First-principles data

PBE run on rock-salt rubidium hydride (Fm-3m, cubic) finished: static dielectric constant κ = 9
PBEsol run on Nb2As3P, thin (010)-oriented layer, about 8 Å thick (on the ordered crystal's own axes), with Bi for the outermost As finished: electron work function = 4.2 eV
r2SCAN run on L12 CoNi3 (Pm-3m), neutral Ni vacancy, 32-atom cell (remark: doubtful: the cells may be in different spin or electronic states, so their differences needn't come from the stated change) finished: mean outward relaxation of the nearest neighbours around the defect = -0.033 Å, maximum atomic displacement in the host lattice = 0.087 Å
PBE run on dinickel boride (I4/mcm, tetragonal) finished: V/N = 9 A^3/atom; vs measured: volume 8.82 Å³/atom (diffraction)
PBE run on silicon, As_Si defect, 1 in 32 finished: lattice parameter a = 5.476 Å, mean dopant-site bond length (CN = 4) = 2.445 Å, relative change in mean atomic volume = 0.025 %
MACE-MPA-0 (machine-learned potential) run on GeSi5 (Cmc2_1, orthorhombic), neutral V_Si defect (site 2 of 5), 36-atom cell, Ge-rich finished: E_form = 2.5 eV
PBEsol run on CsCl-type cesium hydride(110) slab (Pm-3m, cubic), 5.4 Å film finished: conduction band minimum below the vacuum level = 0.7 eV
PET-OMat-S (machine-learned potential) run on FeCo2Ni2 (I4/mmm) finished: lowest optical-branch frequency at the BZ center (negative for an imaginary mode) = 104.5 cm-1
HSE06@PBE run on Ga2SeS (R3m), sheet, 3 layers finished: calculated bandgap = 2.1 eV
LDA run on Cu-Al compound Cu2Al5 (P-1, triclinic), (010) slab, 5.7 Å film finished: mean NN distance = 2.543 Å, slab thickness d between the centres of the outermost atoms = 4.916 Å, shortest interatomic distance = 2.511 Å
PBEsol run on TaNb3O8 (tantalum niobium oxide) (Cmmm, orthorhombic), neutral V_Nb defect (site 1 of 2), 24-atom cell, from the pure elements finished: E_form = 1.6 eV
HSE06 run on zirconium titanate, thin (001)-oriented layer, about 8 Å thick ({001} on the underlying tetragonal axes), with S for the outermost O finished: calculated bandgap = 2.5 eV
PBE run on In3AlTe4 (Cmcm) (remark: doubtful: the gap is so narrow that the bands may be inverted) finished: reciprocal of the direction-averaged inverse hole effective mass = 0.373 mₑ
HSE06@PBE run on Cd4SSe3 (Cm), (010) surface, 8.7 Å film finished: conduction band minimum below the vacuum level = 4.2 eV
GLLB-SC run on WSSe (P-3m1, trigonal), 2D sheet, 1 layer finished: calculated direct band gap = 2.440 eV; vs measured: WSSe (alloy, P63/mmc): optical gap 1.77 eV (1 layer, micro-photoluminescence peak)
PET-OMat-S (machine-learned potential) run on manganese phosphide (Pnma, orthorhombic) finished: V/N = 12 A^3/atom; vs measured: volume 12.34 Å³/atom (diffraction)